{"formula": "Ag3GaI4", "sg": "P1", "xc": "r²SCAN+rVV10", "mass density [g/cc]": 5.77, "decomposition energy ΔEd (compound minus competing phases) [meV per atom]": 43, "E_coh per atom [eV/atom]": 2.61, "density of states at the Fermi energy [per eV per atom]": 0.05}
{"formula": "rhombohedral Rh₄O₃", "sg": "R32, No. 155", "case": "ISPIN = 1", "xc": "r2SCAN", "mass density [g/cc]": 9.34, "E_coh per atom [eV/atom]": 4.83, "density of states at the Fermi energy [per eV per atom]": 0.537}
{"formula": "MgTi4Mn2", "sg": "I4/mmm", "xc": "r2SCAN", "bulk modulus K [GPa]": 78}
{"formula": "cubic strontium cobaltite", "xc": "r2SCAN", "magnetization M [μ_B/atom]": 0.60, "expt.": "saturation moment per atom 0.5 μB (cubic perovskite)"}
{"formula": "orthorhombic BiSc₃F₆", "sg": "Cmcm, No. 63", "xc": "r²SCAN+rVV10", "mass density [g/cc]": 4.14, "E_coh per atom [eV/atom]": 5.52, "density of states at the Fermi energy [per eV per atom]": 0.217}
{"formula": "tetragonal Mg₂CoO₄", "sg": "P4₁22, No. 91", "case": "(001) face", "xc": "r2SCAN", "valence band maximum below the vacuum level [eV]": 5.37}
{"formula": "triclinic Ru₂O₃(SO₃)", "sg": "P1̄, No. 2", "xc": "r²SCAN+rVV10", "magnetization M [μ_B/atom]": 0.00}
{"formula": "monoclinic InGa₃O₆", "sg": "C2/c, No. 15", "xc": "the RPA on the rivals' mixture (on r²SCAN's orbitals)", "RPA energy relative to competing phases [meV per atom]": 4}
{"formula": "monoclinic YNiNbO₅", "sg": "C2/c, No. 15", "xc": "r²SCAN+U", "ΔEf [eV/atom]": -2.91}
{"formula": "tetragonal LiMnAs", "sg": "P4/nmm, No. 129", "xc": "r²SCAN+rVV10", "mass density [g/cc]": 4.81, "decomposition energy ΔEd (compound minus competing phases) [meV per atom]": 114, "E_coh per atom [eV/atom]": 3.30, "density of states at the Fermi energy [per eV per atom]": 0.14, "expt.": "LiMnAs (LiMnP type, P4/nmm): density 4.02 g/cm³ (measured density)"}
{"formula": "Co2Ni4Ge3", "sg": "Pnma", "xc": "r2SCAN", "mass density [g/cc]": 9.10, "decomposition energy ΔEd (compound minus competing phases) [meV per atom]": 31, "E_coh per atom [eV/atom]": 4.59, "density of states at the Fermi energy [per eV per atom]": 0.44}
{"formula": "monoclinic GaAlZrO₅", "sg": "P2₁/c, No. 14", "case": "ISPIN = 1", "xc": "r²SCAN+U", "calculated bandgap [eV]": 4.14}
{"formula": "orthorhombic Be₂SnF₈", "sg": "Pbam, No. 55", "xc": "r2SCAN", "magnetization M [μ_B/atom]": 0.00}
{"formula": "tetragonal Sr₈Co₃MnGa₄As₄O₁₂", "sg": "P4̄2m, No. 111", "xc": "r2SCAN", "bulk modulus K [GPa]": 95}
{"formula": "MgGeO3", "sg": "R3c", "xc": "r2SCAN", "G [GPa]": 119, "E [GPa]": 300}
{"formula": "monoclinic FeGeTe₃", "sg": "P2₁/m, No. 11", "xc": "r²SCAN+rVV10", "magnetization M [μ_B/atom]": 0.00}
{"formula": "NaCd2InS4", "sg": "R32", "case": "start: HSE06", "xc": "G0W0 from HSE06", "minimum direct energy gap Eg from HSE06-based G₀W₀ [eV]": 3.48, "minimum direct gap minus fundamental gap (G0W0 on HSE06) [eV]": 0.00}
{"formula": "AlB2-type chromium diboride", "sg": "P6/mmm, No. 191", "xc": "HSE06", "calculated bandgap [eV]": 0.00, "expt.": "band gap 0 eV (a metal, no gap)"}
{"formula": "orthorhombic bromine monofluoride", "sg": "Cmc2₁, No. 36", "xc": "HSE06", "calculated direct band gap [eV]": 2.70}
{"formula": "cubic manganese mononitride", "sg": "F4̄3m, No. 216", "xc": "PBEsol+DMFT at 600 K, paramagnetic", "instantaneous local moment from dynamical mean-field theory [μ_B]": 3.45, "local magnetic moment at long times in dynamical mean-field theory [μ_B]": 3.09, "gap in the paramagnetic DMFT spectral function [eV]": 0.0}
{"formula": "monoclinic FeMo₃O₆", "sg": "Pc, No. 7", "case": "start: HSE06", "xc": "DFT (HSE06)", "HSE06 starting-point band gap for G0W0 [eV]": 1.45}
{"formula": "monoclinic Ag₃F₈", "sg": "P2₁/c, No. 14", "xc": "r2SCAN", "ΔEf [eV/atom]": -1.20}
{"formula": "tetragonal SrLaCuN₂", "sg": "I4₁/amd, No. 141", "xc": "r2SCAN", "calculated bandgap [eV]": 0.70}
{"formula": "tetragonal Y₂ThFeC₃", "sg": "P4/mmm, No. 123", "xc": "r2SCAN", "magnetization M [μ_B/atom]": 0.00}
{"formula": "monoclinic Ti₂Ni₃Bi₃", "sg": "Cm, No. 8", "xc": "r²SCAN+rVV10", "V/N [Å³/atom]": 19.9}
{"formula": "hexagonal Cu₃FeSc₄O₉", "sg": "P6̄m2, No. 187", "xc": "r²SCAN+U", "magnetization M [μ_B/atom]": 0.00}
{"formula": "monoclinic Cs₂CdSe₃", "sg": "Cc, No. 9", "xc": "HSE06", "calculated bandgap [eV]": 2.38}
{"formula": "orthorhombic Mn₂CrTe₃", "sg": "Ibam, No. 72", "case": "(121) face", "xc": "r2SCAN", "surface energy σ [J m⁻²]": 0.30}
{"formula": "orthorhombic Be₄NiO₅", "sg": "Pmn2₁, No. 31", "xc": "r²SCAN+U", "mass density [g/cc]": 3.89, "decomposition energy ΔEd (compound minus competing phases) [meV per atom]": 70}
{"formula": "Li2MnS2", "sg": "I4/mmm", "xc": "r²SCAN+rVV10", "V/N [Å³/atom]": 25.2}
{"formula": "tetragonal MoSe₄", "sg": "P4/mmm, No. 123", "xc": "r²SCAN+rVV10", "ΔEf [eV/atom]": -0.14}
{"formula": "orthorhombic Zr₃O", "sg": "Cmc2₁, No. 36", "case": "(100) face", "xc": "PBEsol", "work function φ [eV]": 3.13}